First-principles data

| Compound | Symmetry | Method | Remark | Result | experiment |
|---|---|---|---|---|---|
| cubic C3CaK4N6 | Im-3m | r²SCAN+U ΔSCF | - | ΔE_Stokes(Eu²⁺) 0.28 eV | - |
| DyRu2Si2 | I4/mmm | r2SCAN | 4f moments left out | magnetic moment per atom 0.00 μB per atom | - |
| orthorhombic AsLa3S3 | P2221 | r²SCAN+rVV10 | - | ΔEf -2.35 eV atom⁻¹ | - |
| orthorhombic Na2S | Pnma | r2SCAN | - | Eb (hydrogenic donor) 56.59 meV; donor Bohr radius 13.3 angstrom; effective static dielectric constant seen by a point charge 9.8 | - |
| tetragonal AgAl2CuTe4(001) surface | P-4m2 | r²SCAN+rVV10 | - | ionization potential (semilocal DFT) 4.46 eV; E_vac − E_CBM (semilocal DFT) 3.21 eV | - |
| orthorhombic Br2Mo3S6 | Amm2 | r2SCAN | - | ε∞ (r2SCAN) 8.04 | - |
| CaICl | P4/nmm | r2SCAN | - | ρ 3.89 g/cm³; energy above the convex hull of competing phases 80 meV/atom; cohesive energy per atom 3.77 eV atom⁻¹ | - |
| Si: silicon with 1 B added and 2 Si removed, structure cc52f0 | - | PBEsol | - | energy difference ΔE with respect to the starting configuration -2.80 eV | - |
| trigonal Al3LiO9Ti2 | P-3 | HSE06 | - | calculated band gap 5.01 eV | - |
| triclinic AlLi7O10Ta2 | P-1 | GW (G0W0 from r²SCAN) | - | calculated band gap 7.07 eV | - |
| orthorhombic In2RhYb | Cmcm | r2SCAN | - | magnetic moment per atom 0.00 μB per atom | - |
| Pt3Ag/Co/Rh(111) under −1% strain | - | PBE | - | centre of gravity of the d band -2.61 eV; minimum exchange energy with the second layer 0.65 eV; deviation of OH above the scaling line 0.24 eV; ORR overpotential 0.451 V; hydrogen evolution overpotential 0.04 V | - |
| BeTe | F-43m | a fit to the RPA's screening (on r²SCAN's bands) | - | screening wave vector 1.21 Å⁻¹ | - |
| cubic Ac2O7Sn2 | Fd-3m | r2SCAN | - | mean atomic volume 14.8 Å³/atom | - |
| chalcopyrite CuGaS2 | - | r2SCAN | - | calculated smallest direct gap 1.25 eV | band gap 2.4 eV (chalcopyrite, 300 K) |
| tetragonal La2RuTl | P4/mmm | r²SCAN+rVV10 | - | mean atomic volume 26.4 Å³/atom | - |
| trigonal GaNi2Sn2 | P-3m1 | r2SCAN | - | ρ 8.41 g/cm³; energy above the convex hull of competing phases 150 meV/atom; cohesive energy per atom 3.84 eV atom⁻¹; density of states at the Fermi level 0.53 per eV per atom | - |
| tetragonal CGe2ThV2 | P4/mmm | PBE | - | highest magnetic moment on any atom 0.28 μB; volume magnetization μ0M 0.00 T; magnitude of the spin polarisation of the Fermi-level density of states 0.0 %; energy change from FM to the most stable non-FM ordering -2 meV per magnetic atom | - |
| MgIn2Se4 | P21/m | HSE06+D3 | - | mean atomic volume 26.4 Å³/atom | - |
| Sc2SnC | P63/mmc | r2SCAN | - | ρ 5.02 g/cm³; energy above the convex hull of competing phases -38 meV/atom; cohesive energy per atom 5.52 eV atom⁻¹; density of states at the Fermi level 0.41 per eV per atom | - |
| orthorhombic AlK2NaO3 | Cmme | r2SCAN | - | ΔEf -2.22 eV atom⁻¹ | - |
| orthorhombic BFO | Pca21 | DD-r²SCANH | - | calculated band gap 14.64 eV | - |
| rhombohedral As2Cu2F2Sr3 | R-3m | r2SCAN | - | mean atomic volume 20.4 Å³/atom | - |
| orthorhombic MoNa2O4 | Cmcm | r2SCAN | - | mean atomic volume 14.8 Å³/atom | MoNa2O4 (Fd-3m): volume 13.50 Å³/atom (298 K, diffraction) |